DFT results

Ta2YLaO8 (space group P2, No. 3); HSE06+BSE (remark: doubtful); EB of the lowest-lying direct exciton 0.980 eV; refractive index at 589 nm including excitonic effects 2.176
MnMgBr6 (space group P312, No. 149); TASK; magnetic moment 0.4 μB/atom
Y2S2Te (space group Immm); GGA-PBEsol; ΔEf -1.9 eV atom⁻¹
AlGa7TeSe7 (space group P3m1, No. 156), +1% uniaxial strain parallel to [1-100]; HSE06+D3; average transverse strain -0.156 %
AlPd3SnNi (space group P-6m2, No. 187); LDA; electronic density of states near the Fermi level (within about 0.2 eV) 0.442 states/eV per atom
PbGaAlBr6 (space group R3, No. 146), +0.5% uniaxial strain parallel to [11-20]; r2SCAN+D3(BJ); average volume per atom 34 Å3/atom
niobium diselenide (NbSe2) (space group P6_3/mmc, No. 194), -1% equibiaxial strain in (0001); rev-vdW-DF2; average volume per atom 21 Å3/atom; vs observed: unstrained NbSe2 (P-6m2): volume = 21.56 Å³/atom (diffraction)
RuPt3 (space group Pm-3m); WC; average volume per atom 15 Å3/atom
Fe6MnGe6 (space group P6/mmm, No. 191); r²SCAN; average volume per atom 14 Å3/atom
bismuth oxyselenide (Bi2O2Se) (space group I4/mmm, No. 139), +1.5% [001]/[100] shear strain; vdW-DF2; energy relative to the unstrained structure 0.038 meV atom⁻¹; shear stress τ 0.033 GPa
lithium permanganate (LiMnO4) (space group Cmcm, No. 63); GGA-PBEsol; median photon energy hν for optical transitions 3.971 eV
MoTaN2 (space group Pmm2, No. 25); HSE06; theoretical bandgap 0.0 eV
C6H2B2F2Se4 (space group P-1, No. 2); r2SCAN+D3(BJ)-ATM (remark: without LO-TO splitting); highest phonon wavenumber at q = 0 (without LO–TO splitting) 3164 cm^-1
hafnium triselenide (HfSe3) (space group Cmcm, No. 63), +0.5% equibiaxial strain in (010); HSE03; theoretical bandgap 0.8 eV; vs observed: unstrained HfSe3 (ZrSe3 type, P21/m): optical gap = 1.02 eV (diffuse reflectance spectroscopy)
Mn3Ni (space group I4/mmm); TM; electronic density of states near the Fermi level (within about 0.2 eV) 0.775 states/eV per atom; DOS spin polarization near EF 0.59 %; maximum site-projected spin moment 2.159 μ_B
Sc4CSeS2 (space group Cccm, No. 66); r2SCAN+D3(BJ)-ATM; electronic density of states near the Fermi level (within about 0.4 eV) 0.354 states/eV per atom; ΔE vs. I4/mmm order 12.00 meV atom⁻¹
GaAl5N5As (space group P1, No. 1); optB86b-vdW; theoretical bandgap 0.9 eV
MgZnSSe (space group R3m); GGA-PBEsol; theoretical min. direct gap 1.867 eV
ZnGdSi (space group P-6m2, No. 187); GGA-PBEsol; electronic density of states near the Fermi level (within about 0.2 eV) 0.473 states/eV per atom; mean magnitude of the group velocity on the Fermi surface 4.686 10⁵ m/s; DOS spin polarization near EF -21.23 %; arithmetic mean of the Voigt and Reuss shear moduli 69.85 GPa; aggregate Young's modulus Y (VRH) 166.7 GPa; C11 209.9 GPa
SiCl2F3I (space group Cmce, No. 64), pressurized to 0.5 GPa; HSE06+D3 (remark: doubtful: it relaxed to a cell whose proportions differ from the given one's by over 8%); theoretical min. direct gap 3.928 eV; hole conductivity effective mass (directional harmonic mean) 1.392 m0
InAlPt (space group P4/nmm, No. 129); HSE12+SOC; electronic density of states near the Fermi level (within about 0.2 eV) 0.329 states/eV per atom
barium aluminum niobate (Ba2AlNbO6) (space group Fm-3m, No. 225), +1% equibiaxial strain in (111); HSE06; lattice parameter a 7.988 Å; density ρ 6.394 g cm⁻³; average nearest-neighbor distance 2.154 Å; distance from barium to the closest atom in its first coordination shell 2.807 Å; longest Ba bond length in the first coordination shell 2.838 Å; strain perpendicular to the (111) plane -0.448 %
CoPtPdNi5 (space group P4/mmm); GGA-PBEsol; magnetic moment 0.7 μB/atom
Mg3Rh4Ga (space group P4/mmm); HSE06; C44 83.43 GPa; Poisson's ratio from the Hill-averaged bulk and shear moduli 0.270; vL (polycrystal) 5.559 km/s; polycrystalline transverse sound velocity 3.121 km/s; Debye temperature ΘD from the average sound velocity 425.8 K